Q: What does HSE06 hybrid DFT give for triclinic Fe4As3PSe4 in P-1 (ordering with P-1 symmetry, 40% of pairs unlike)?
A: The relative energy taking the P1 atomic ordering with 50% unlike-species pairs as zero is -0.678 meV/atom.

Task: estimate the GGA-PBEsol result for orthorhombic InZn2LaMg in F222 (atomic ordering with F222 symmetry).
Answer: computed bandgap energy 0.0 eV

Task: estimate the HISS result for C10H6B2F4N4 in C2/m (at 4 GPa).
Answer: computed bandgap energy 5.1 eV

Task: estimate the r2SCAN meta-GGA result for TiCo4Cu in F-43m (remark: doubtful; without LO-TO splitting).
Answer: maximum zone-center phonon frequency (no LO-TO splitting) 408 cm^-1

Task: estimate the vdW-DF result for ScHfIrCo in F-43m (-2% biaxial strain in the (110) plane).
Answer: magnetic moment 0.2 μB/atom

Task: estimate the EV93 result for C4H5N3O2 in P1 (at 6 GPa).
Answer: computed lowest direct bandgap 2.154 eV

Task: estimate the PET-OMAD-S (machine-learned potential) result for Pb2Cd2SnS5 in I4mm (-1% biaxial strain in the (110) plane).
Answer: E(ε) − E(0) 2.179 meV/atom and average in-plane stress (tensile positive) -1.526 GPa

Q: What does rSCAN give for L10 CoPt in P4/mmm (+4.5% biaxial strain in the (001) plane, other dimensions held)?
A: The density of states within about 0.2 eV of the Fermi energy is 0.982 states/eV per atom, the ⟨vF⟩ is 3.731 10⁵ m/s, the DOS spin polarization near EF is -70.26 %, the maximum atom-resolved spin moment is 2.237 Bohr magnetons, the E(ε) − E(0) is 76.06 meV/atom and the average in-plane stress (tensile positive) is 17.15 GPa.
As measured, CoPt (P4/mmm) has an ordered moment of 1.7 μB (for Co, on a powder).